Crystal & Space group & Case & Theory & Remark & Result & measured \\
\hline
Al₈In₃MoSb₁₂(12-1) surface & P1 & - & r2SCAN meta-GGA & - & surface formation energy 0.61 J m-2 & - \\
Pb₃Th(100) surface & Pm-3m & - & r2SCAN meta-GGA & - & surface formation energy 0.58 J m-2 & - \\
Bi₄Pb₇Se₁₃ & C2/m & - & r²SCAN+rVV10 & - & net magnetic moment μ 0.00 Bohr magnetons per atom & - \\
Gd3MoO7 & P212121 & (101) surface & r²SCAN+U & - & H adsorption energy at an anion site -1.10 eV & - \\
cubic ZrO₂ & Fm-3m & - & r2SCAN meta-GGA & - & theoretical minimum direct band gap 4.29 eV & ZrO2 (monoclinic, P21/c): smallest direct gap 5.3 eV (electron energy loss spectroscopy) \\
NiO & Fm-3m & - & HSE06 hybrid DFT & - & theoretical band-gap energy 4.58 eV & band gap 4.0 eV (NaCl type) \\
TlAg₃Mg₄(001) surface & P4/mmm & - & RPBE & relaxed again to a volume 8% larger than its try's & H adsorption energy (RPBE) 0.034 eV; energy of adsorption of CO (GGA-RPBE) -0.38 eV; relative adsorption energy Ead(H) − Ead(CO) at the RPBE level 0.42 eV & - \\
Al₂AgLiSe₄ & I-4 & - & DD-r²SCANH with spin-orbit coupling & - & theoretical band-gap energy 3.76 eV & - \\
GaZr₃C₄ & Pm-3m & - & r2SCAN meta-GGA & - & net magnetic moment μ 0.00 Bohr magnetons per atom & - \\
Sr2Nb2O7 & Cmc21 & - & HSE06 hybrid DFT & - & theoretical band-gap energy 4.24 eV & band gap 3.9 eV (layered perovskite) \\
perovskite CeSrO₃ & - & neutral point defect V_Sr, Sr-rich & r2SCAN meta-GGA & - & ΔEf 8.40 eV & - \\
AgMg2GaTe4 & I-42m & - & HSE06 hybrid DFT & - & theoretical minimum direct band gap 2.13 eV; theoretical Eg (with SOC) 1.90 eV & - \\
Hf₅Si₃N & P6₃/mcm & point defect Bᵢ & r2SCAN meta-GGA & - & Eb of one added B atom -1.77 eV; volume occupied by a single inserted B atom 8.1 Å3; change in total magnetization of the cell upon insertion of one B atom 0.00 μ_B & - \\
TiYO₃F & C2/m & - & r2SCAN meta-GGA & - & heat of formation -3.75 eV atom⁻¹ & - \\
Fe₁₄VGe & Cmmm & - & r2SCAN meta-GGA & - & D_calc 7.89 g/cm^3; energy relative to competing phases 15 meV atom⁻¹; E_coh 4.67 eV atom⁻¹; DOS at EF 0.56 per eV per atom & - \\
Pd₂NdGe(110) surface & Pnma & - & r2SCAN meta-GGA & - & electron work function 3.78 eV & - \\
maricite NaNiPO4 & Pnma & - & r²SCAN+U & - & D_calc 3.99 g/cm^3; energy relative to competing phases -2 meV atom⁻¹ & - \\
Ta₂Zn₃O₈ & C2/c & - & a fit to the RPA's screening (on r²SCAN's bands) & - & inverse screening radius 1.39 Å⁻¹ & - \\
MnAl2O4 spinel & Fd-3m & - & r2SCAN meta-GGA & - & max. atomic moment 3.95 μ_B; Js 0.00 T; energy of the lowest non-ferromagnetic order relative to the ferromagnetic state -40 meV per magnetic atom & ordered moment 3.58 μB (spinel, for Mn, 4.2 K, tetrahedral site, inversion 0.042, not corrected for inversion, neutron diffraction) \\
CuBS₂ & I-42d & - & the study of doping limits (r²SCAN, against HSE06's band edges) & - & n-type pinning energy below the CBM 1.49 eV; E_pin(p-type) − E_VBM -0.72 eV; lesser of the p-type doping limit above EV and the n-type doping limit below EC -0.72 eV & - \\
hexagonal close-packed Zn & - & - & r²SCAN+rVV10 & - & theoretical band-gap energy 0.00 eV & band gap 0 eV (a metal, no gap) \\
InCdAgSe₃ & Cm & - & r²SCAN+rVV10 & - & minimum site-exchange energy of two unlike atoms 0.14 eV & - \\
Ir₂Zr₂Ca(001) surface & I4/mmm & slab: large & BEEF-vdW, on RPBE's structures & - & E_ads(H) from BEEF-vdW -0.72 eV & - \\
Ir₃Rh₅ & P4/mmm & neutral point defect V_Ir, Ir-rich & r2SCAN meta-GGA & - & ΔEf 1.56 eV & - \\